DFT results

Compound  Symmetry  Case  Method  Remark  Result  experiment
ZrTa  P-3m1  -  PBE+D3(BJ)-ATM+SOC  -  lowest optical phonon at the zone centre (negative if imaginary) -94.37 cm⁻¹  -
Sr2GaTaO6  I4/m  +1% biaxial strain in the (001) plane, other dimensions held  HSE06@PBE  -  calculated band gap 5.86 eV  -
Fe$_3$PtNi$_4$  No. 123  -  WC  -  magnetic moment 1.41 μB/atom  -
CdZnSnGeO$_6$  No. 146  sheared by +3.6% between the [0001] and [1$\bar{1}$00] axes  GGA-PBEsol  -  electron effective mass 0.19 m_e  -
Al2PAs  P-4m2  -2.4% biaxial strain in the (001) plane  GGA-PBE  -  energy relative to the unstrained cell 9.888 meV/atom; mean in-plane stress, positive in tension -3.043 GPa  -
Rb$_2$InNiF$_6$  No. 225  -  r²SCAN  -  largest spin moment on one atom 1.620 μB  -
TiReS$_4$  -  sheet, biaxial in-plane strain ε = +0.75%  GGA-PBEsol  -  density of states within about 0.2 eV of the Fermi level 0.307 states/eV per atom; energy relative to the unstrained cell 1.265 meV/atom; mean in-plane stress, positive in tension 1.075 N/m  -
cubic cesium hexafluoroaluminate  No. 225  +2% uniaxial deformation along [111], cell otherwise fixed  r²SCAN  without LO-TO splitting  highest zone-center phonon 556 cm-1  -
Cs$_2$NaLuCl$_6$  No. 225  in the unit cell of Cs$_2$NaLaCl$_6$  r²SCAN  -  calculated band gap 5.74 eV  -
Ca$_2$H$_3$NO$_6$  No. 189  -  PBEsol+D3(BJ)-ATM  doubtful: it includes the strain energy of another functional's geometry  formation energy -1.71 eV/atom  -
BaHgPbSe$_3$  No. 174  -  GGA-PBEsol  -  hole mass (harmonic mean over directions) 0.867 m_e  -
WTaSe$_2$Te$_2$  No. 156  -  optB88-vdW  -  density of states within about 0.2 eV of the Fermi level 0.507 states/eV per atom  -
Ga$_3$PAs$_2$  No. 9  -  PET-OMat-S+D3(BJ) (machine-learned potential)  -  volume 22.0 Å³/atom  -
molybdenum disulfide  -  sheet, in-plane uniaxial ε = +1.6%, ⊥ shortest lattice translation, other dimensions kept constant  HSE  -  calculated band gap 2.01 eV  -
delafossite CuAlO2  R-3m  -1.2% biaxial strain in the (0001) plane  GGA-PBE  -  energy relative to the unstrained cell 3.408 meV/atom; mean in-plane stress, positive in tension -4.197 GPa  -
CdZn3S3Se  P3m1  -  optB88-vdW  -  formation energy -0.85 eV/atom  -
MnFe2Co  P-6m2  -  GGA-PBE  doubtful  lattice constant a 2.478 Å; lattice constant c 7.966 Å; density 8.843 g/cm³; mean distance to the nearest neighbour 2.439 Å  -
Li2HfMoO6  R-3  -  SevenNet-l3i5 (machine-learned potential)  -  shear modulus (Hill average) 73.77 GPa; Young's modulus (Hill average) 187.4 GPa; elastic constant C11 231.6 GPa; elastic constant C12 68.38 GPa; elastic constant C13 102.2 GPa; elastic constant C33 217.7 GPa  -
wurtzite germanium carbide  -  -  GW (G0W0@PBEsol)  -  calculated band gap 3.17 eV  -
AgCu$_5$Sn$_2$  No. 6  -  r2SCAN+rVV10  doubtful: it includes the strain energy of another functional's geometry  formation energy 0.04 eV/atom  -
Nb$_2$CN  No. 129  -  GGA-PBE  -  lattice constant a 3.141 Å; lattice constant c 8.951 Å; density 7.967 g/cm³; mean distance to the nearest neighbour 2.207 Å; shortest distance from N to its first shell of neighbours 2.221 Å; longest distance from N to its first shell of neighbours 2.278 Å  -
AlGaO3  R3c  -  DFT-LDA  -  calculated smallest direct gap 3.871 eV  AlGaO3 (alloy, R-3c): band gap = 6.45 eV (film, XPS energy-loss onset)
GeZr$_2$O$_6$  No. 139  -  SevenNet-0 (machine-learned potential)  -  formation energy -2.52 eV/atom  -
ScInN2  R-3m  -  SevenNet-0 (machine-learned potential)  -  formation energy -0.85 eV/atom  -
BaCaRu$_2$O$_6$  No. 44  -  GGA-PBE  -  volume 12.6 Å³/atom  -
SbBN2  P-62m  -  r2SCAN+rVV10  -  density of states within about 0.4 eV of the Fermi level 0.358 states/eV per atom  -
tin disulfide  No. 227  +1% (001) biaxial strain  PBE+D3  doubtful  mean electronic relative permittivity 6.841  unstrained SnS2 (P-3m1): electronic permittivity = 5.7 (along c, infrared reflectivity)
MoW3S2Se6  -  sheet, -1% biaxial strain in its plane  r2SCAN+rVV10  doubtful  electron affinity 3.91 eV  -
Rb$_3$TiF$_7$  No. 127  uniaxially strained by -0.5% along [100]  GGA-PBE  -  lattice constant c 6.047 Å; density 3.495 g/cm³; mean distance to the nearest neighbour 2.264 Å; shortest distance from Rb to its first shell of neighbours 2.826 Å; longest distance from Rb to its first shell of neighbours 3.121 Å; mean transverse strain 0.172 %  unstrained Rb3TiF7 (K3SiF7 type, P4/mbm): a = 8.202, c = 5.979 Å; unstrained Rb3TiF7 (phase not stated): density = 3.63 g/cm³
β-Bi$_2$Pd  -  uniaxially strained by -2.4% along [110]  PBE+D3(BJ)  -  mean transverse strain 0.984 %  -
MgZnW$_2$O$_8$  No. 3  uniaxially strained by -1% along [001]  GGA-PBEsol  -  lattice constant a 4.699 Å; lattice constant b 5.716 Å; lattice constant c 4.881 Å; density 7.415 g/cm³; mean distance to the nearest neighbour 1.878 Å; shortest distance from Mg to its first shell of neighbours 2.053 Å  -
TaSeS  No. 187  -  PBE+D3(BJ)  -  volume 20.1 Å³/atom  -